* 2H-WSe2 (P63/mmc): HSE06 hybrid DFT theoretical band gap 1.50 eV; vs expt.: band gap = 1.23 eV
* Tl$_2$O$_3$ (R$\bar{3}$): HSE06 with spin-orbit coupling theoretical band gap 0.15 eV; vs expt.: Tl2O3 (Ia-3): band gap = 1.4 eV
* GaZrO$_4$ (P$\bar{1}$): r2SCAN meta-GGA theoretical band gap 2.65 eV
* BiPtRhIrO6 (Cccm): HSE06 hybrid DFT theoretical band gap 0.00 eV
* AlN: HSE06 hybrid DFT theoretical band gap 5.62 eV; vs expt.: band gap = 6.23 eV (wurtzite, direct)
* RbKS$_2$ (P$\bar{6}$2m): r2SCAN+rVV10 theoretical band gap 1.83 eV
* KCaGd4YO5Cl6 (P3): HSE06 hybrid DFT theoretical band gap 1.48 eV
* Ge$_2$IrO$_6$ (P$\bar{3}$m1): r2SCAN meta-GGA (remark: without spin-orbit coupling) theoretical band gap 0.00 eV